Computed values

| Compound | Symmetry | Method | Remark | Result | experiment |
|---|---|---|---|---|---|
| wakefieldite (yttrium vanadate) | - | r²SCAN | - | volume 13.3 Å³ per atom | volume 13.28 Å³/atom (diffraction) |
| Rb3AgO2 | Ibam | HSE | - | calculated least direct gap 2.83 eV | - |
| Al$_2$Se$_2$S | Imm2 | HSE | - | calculated least direct gap 3.18 eV | - |
| K$_2$HfTe$_3$ | C2/m | GGA-PBE | - | density 4.91 g/cm³; cohesive energy 3.55 eV/atom | - |
| K2PtTe | Cmcm | r2SCAN+rVV10 | - | density 5.61 g/cm³; cohesive energy 3.35 eV/atom | - |
| MnCrO$_5$ | C2/c | r2SCAN+U | - | net magnetic moment 0.43 μB per atom | - |
| K$_3$TiCl$_3$F$_3$ | Cmm2 | r2SCAN+U | - | largest atomic moment 0.70 μB; magnetisation 0.00 T; lead of parallel spins over the best other order -4 meV per magnetic atom | - |
| Sc$_2$ZrAs$_2$Se$_2$ | P2$_1$/m | r²SCAN | - | calculated band gap 0.00 eV | - |
| KAu$_2$Zn$_3$ | P6/mmm | r²SCAN | - | net magnetic moment 0.00 μB per atom | - |
| LuBiCd$_2$O$_6$ | R$\bar{3}$ | r2SCAN+rVV10 | - | density 8.69 g/cm³; energy above competing phases 9 meV/atom; cohesive energy 4.56 eV/atom | - |
| Cs$_3$P$_7$ | R32 | r2SCAN+rVV10 | - | formation energy -0.50 eV per atom | - |
| NaGdSiSe$_4$ | Pnma | r²SCAN | - | largest atomic moment 6.99 μB; magnetisation 0.00 T; lead of parallel spins over the best other order -1 meV per magnetic atom | - |
| Eu$_2$WO$_2$N$_2$ | I4/mmm | r2SCAN+rVV10 | the magnetic order is undecided | largest atomic moment 6.49 μB; magnetisation 1.67 T; size of the spin polarisation at Fermi level 77 %; lead of parallel spins over the best other order 0.0 meV per magnetic atom | - |
| RbEuAs$_2$O$_7$ | R3 | r²SCAN | - | density 4.09 g/cm³; energy above competing phases 45 meV/atom; cohesive energy 4.56 eV/atom | - |
| K$_2$OsBr$_6$ (potassium hexabromoosmate(IV)) | I4/mmm | r²SCAN | - | net magnetic moment 0.00 μB per atom | - |
| MgBeF$_4$ | I$\bar{4}$ | DD-r2SCANH | - | calculated band gap 14.77 eV | - |
| TlNi$_2$Se$_2$ | I4/mmm | r2SCAN+rVV10 | - | net magnetic moment 0.00 μB per atom | - |
| AgMnF3 | R-3c | r2SCAN+U | - | formation energy -2.24 eV per atom | - |
| KPbO$_2$ | R$\bar{3}$m | r2SCAN+rVV10 | - | calculated band gap 0.00 eV | - |
| Cs2KZn3As3 | P-6m2 | r2SCAN+rVV10 | - | volume 28.6 Å³ per atom | - |
| Na$_2$Mg$_2$OS$_2$ | I4/mmm | r2SCAN+rVV10 | - | volume 16.4 Å³ per atom | - |
| NdMn$_4$Al$_8$ | I4/mmm | r²SCAN | 4f moments left out | largest atomic moment 2.86 μB; magnetisation 0.00 T; size of the spin polarisation at Fermi level 0.0 %; lead of parallel spins over the best other order -8 meV per magnetic atom | - |
| NaEuTi$_2$O$_6$ | R3 | r²SCAN | - | net magnetic moment 0.60 μB per atom | - |
| ScCuIn | P$\bar{6}$2m | r²SCAN | - | shear modulus 52 GPa; Young's modulus 131 GPa | - |